Computed values

Q: What does r2SCAN+U shifted to the HSE06 gap give for tetragonal ZnMnWO₆ (space group No. 102)?
A: The refractive index at 589 nm (E ⊥ c) is 2.71 and the refractive index along the c axis at 589 nm is 2.74.

Task: estimate the DFT-r2SCAN result for monoclinic La₄O₃N₂ (space group No. 12).
Answer: bulk modulus 92 GPa

Task: estimate the DFT-r2SCAN result for monoclinic Rb₂AuGaH₆ (space group No. 8).
Answer: energy separation ΔE to the next valence band 0.38 eV

Q: What does DFT-r2SCAN give for trigonal TiVGeC (space group No. 164)?
A: The EFG V_zz (Ti) is 1.56 ×10²¹ V/m², the Ti-site field-gradient asymmetry parameter is 0.00, the Ti quadrupolar coupling magnitude is 9.31 MHz, the highest nuclear quadrupole resonance frequency of titanium is 1.99 MHz, the EFG V_zz (V) is -0.60 ×10²¹ V/m² and the V-site field-gradient asymmetry parameter is 0.00.

Q: What does DFT-r2SCAN give for orthorhombic rubidium chromate (space group No. 62)?
A: The energy separation ΔE to the next valence band is 0.00 eV.

Q: What does DFT-r2SCAN give for rhombohedral Sc₄CoRh₂ (space group No. 166)?
A: The largest spin magnetic moment in an atom-centered sphere is 1.12 Bohr magnetons.

Task: estimate the DFT-HSE06 result for orthorhombic calcium ferrate(IV) (space group No. 62).
Answer: maximum absolute local magnetic moment on Fe (atomic-sphere integration) 3.52 Bohr magnetons
In the lab, CaFeO3 (Pnma) shows an ordered moment of 3.5 μB (for Fe, the larger of two Fe moments, in a spiral model, at 15 K, by neutron diffraction, on a powder).

Q: What does DFT-r2SCAN give for FeRhGa2 (space group P4/mmm)?
A: The resistivity × MFP, worst axis is 30.8 ×10⁻¹⁶ Ω m².

Task: estimate the r2SCAN shifted to the HSE06 gap result for tetragonal Rb₂CaH₄ (space group No. 139).
Answer: E_onset (direct absorption, α = 1/μm) 4.43 eV, calculated absorption onset relative to the band gap 0.00 eV, E_onset (direct absorption, α = 10/μm) 4.46 eV, direct contribution to the absorption coefficient at 589 nm 0.00 per μm and ideal solar conversion efficiency of a 0.5 micron thick PV cell without phonon-assisted absorption 0.0 %

Task: estimate the DFT-r2SCAN result for Mn4AuAlC2 (space group P-6m2).
Answer: distance between the nearest manganese and carbon atoms 1.99 Å, distance between the nearest manganese and aluminum atoms 2.68 Å and distance between the nearest manganese and gold atoms 2.79 Å

Q: What does DFT-r2SCAN give for tetragonal Ba₂ScO₃F (space group No. 129)?
A: The EFG V_zz (Sc) is 4.84 ×10²¹ V/m², the Sc-site field-gradient asymmetry parameter is 0.00, the Sc quadrupolar coupling magnitude is 25.8 MHz, the highest nuclear quadrupole resonance frequency of scandium is 5.52 MHz, the EFG V_zz (F) is 0.23 ×10²¹ V/m² and the F-site field-gradient asymmetry parameter is 0.00.

Task: estimate the r2SCAN+rVV10 result for orthorhombic K₂AgSb (space group No. 63).
Answer: C11 42.1 GPa, C12 9.5 GPa, C13 6.8 GPa, C22 39.7 GPa, C23 20.5 GPa and C33 35.6 GPa

Task: estimate the r2SCAN+U result for MgNiAu2O6 (space group C2/c).
Answer: DOS(E_F) (with SOC) 0.34 per eV per atom

Task: estimate the DFT-r2SCAN result for Ca2Rh4ZnGa3 (space group P-4m2).
Answer: average atomic basin volume of calcium from Bader analysis 13.6 Å3, average atomic basin volume of rhodium from Bader analysis 22.6 Å3, average atomic basin volume of zinc from Bader analysis 14.9 Å3 and average atomic basin volume of gallium from Bader analysis 15.7 Å3

Q: What does DFT-r2SCAN give for trigonal YPdPt₂Ga₂ (space group No. 164)?
A: The ε_2 at 3 eV excluding the intraband (Drude) term is 9.6 and the ε_2 at 5 eV excluding the intraband (Drude) term is 7.8.

Q: What does DFT-HSE06 give for rhombohedral NiTa₈C₄S₈ (space group No. 166)?
A: The calculated band gap is 0.00 eV.

Task: estimate the r2SCAN+rVV10 result for monoclinic La₄SiTeSe₂ (space group No. 10).
Answer: average atomic basin volume of lanthanum from Bader analysis 23.9 Å3, average atomic basin volume of silicon from Bader analysis 36.7 Å3, average atomic basin volume of tellurium from Bader analysis 40.4 Å3 and average atomic basin volume of selenium from Bader analysis 34.5 Å3

Q: What does r2SCAN shifted to the HSE06 gap give for Ta2Ni3Se8 (space group Pbam)?
A: The refractive index extrapolated to infinite wavelength is 3.71, the high-frequency dielectric constant is 13.7, the n(589 nm) is 3.70, the zero-frequency electronic birefringence Δn(0) is 0.157, the Δn at 589 nm is 0.789 and the E_onset (direct absorption, α = 1/μm) is 1.19 eV.

Task: estimate the DFT-r2SCAN result for hexagonal ZrPd₆Si₄ (space group No. 187).
Answer: occupation n_4d per Zr atom 3.0, occupied Zr 4d band center relative to the Fermi level -2.42 eV, occupation n_4d per Pd atom 9.3, occupied Pd 4d band center relative to the Fermi level -4.20 eV, occupation n_3p per Si atom 2.8 and occupied Si 3p band center relative to the Fermi level -4.35 eV

Task: estimate the r2SCAN+rVV10 result for tetragonal Cs₂ReIBr₅ (space group No. 107).
Answer: average atomic basin volume of cesium from Bader analysis 37.0 Å3, average atomic basin volume of rhenium from Bader analysis 15.3 Å3, average atomic basin volume of iodine from Bader analysis 42.8 Å3 and average atomic basin volume of bromine from Bader analysis 36.4 Å3

Q: What does DFT-r2SCAN give for tetragonal Zr₂InSb₂ (space group No. 127)?
A: The density of states at the Fermi energy is 0.51 per eV per atom.

Task: estimate the DFT-r2SCAN result for Ca5Sn2P6 (space group Pbam).
Answer: energy above the ground-state hull 14 meV per atom, E_coh per atom 3.87 eV/atom, density ρ 3.34 g/cc and formation energy with SOC -1.004 eV/atom

Task: estimate the DFT-r2SCAN result for tetragonal Pd₈Sn (space group No. 139).
Answer: EFG V_zz (Sn) 1.29 ×10²¹ V/m² and Sn-site field-gradient asymmetry parameter 0.00

Task: estimate the DFT-r2SCAN result for monoclinic Ba₅Si₄ (space group No. 12).
Answer: C46 1.1 GPa

Task: estimate the DFT-r2SCAN result for trigonal CaMg₂MnH₈ (space group No. 164).
Answer: distance between the nearest manganese and hydrogen atoms 1.61 Å, distance between the nearest magnesium and hydrogen atoms 1.88 Å and distance between the nearest calcium and hydrogen atoms 2.53 Å

Q: What does DFT-r2SCAN give for Zr₂GaC MAX phase?
A: The ħω_p (intraband, unscreened) is 3.96 eV, the minimum Drude plasma frequency over polarization directions is 1.95 eV, the α_s (opaque sample) is 49 %, the luminous transmittance of a 10 nm thick film is 29 % and the average interband contribution to Im(ε) in the 800–2500 nm range is 21.

Q: What does r2SCAN+rVV10 shifted to the HSE06 gap give for Hg(PF6)Br (space group P1)?
A: The refractive index extrapolated to infinite wavelength is 1.73, the high-frequency dielectric constant is 3.00, the n(589 nm) is 1.79, the zero-frequency electronic birefringence Δn(0) is 0.459, the Δn at 589 nm is 0.571 and the reciprocal dispersive power is 15.

Q: What does r2SCAN+rVV10 give for triclinic C₉H₂₅NOPbSi₂ (space group No. 2)?
A: The calculated smallest direct gap including spin–orbit coupling (SOC) is 3.44 eV.

Q: What does r2SCAN+rVV10 give for CdBi2 (space group I4/mmm)?
A: The width of the energy range where the principal components of Re ε differ in sign is 0.00 eV and the average interband contribution to Im(ε) in the 800–2500 nm range is 34.

Q: What does DFT-r2SCAN give for orthorhombic Nb₂NiB₃ (space group No. 69)?
A: The average interband contribution to Im(ε) in the 800–2500 nm range is 36.

Q: What does DFT-r2SCAN give for orthorhombic ScRh₃Ga₂ (space group No. 65)?
A: The PDOS(E_F) of scandium 3d orbitals per eV per atom of Sc is 0.21, the PDOS(E_F) of rhodium 4d orbitals per eV per atom of Rh is 0.37, the PDOS(E_F) of gallium 4s orbitals per eV per atom of Ga is 0.019 and the PDOS(E_F) of gallium 4p orbitals per eV per atom of Ga is 0.18.

Q: What does DFT-r2SCAN give for hexagonal Ba₃EuRu₂O₉ (space group No. 194)?
A: The ħω_p is 0.25 eV, the root-mean-square Fermi velocity is 0.25 ×10⁵ m/s, the resistivity–mean free path product (ρλ) is 210 ×10⁻¹⁶ Ω m², the ω_p,min is 0.06 eV, the largest principal value of ω_p is 0.30 eV and the ρλ product along the best axis is 144 ×10⁻¹⁶ Ω m².